First-principles data

Q: What does Stillinger-Weber (force field) give for zinc-blende mercury telluride (under 6 GPa)?
A: The volume per atom is 30 Å3/atom.
In the lab, HgTe (F-43m) at ambient pressure shows a volume of 34.01 Å³/atom (diffraction).

Q: What does PBEsol give for Pb2Fe2OS2F2 (I4/mmm)?
A: The volume per atom is 16 Å3/atom.

Task: estimate the PET-OMat-S (machine-learned potential) result for PdV (Pm-3m).
Answer: volume per atom 15 Å3/atom

Task: estimate the r2SCAN result for MgRu2Al3 (P4/mmm).
Answer: volume per atom 15 Å3/atom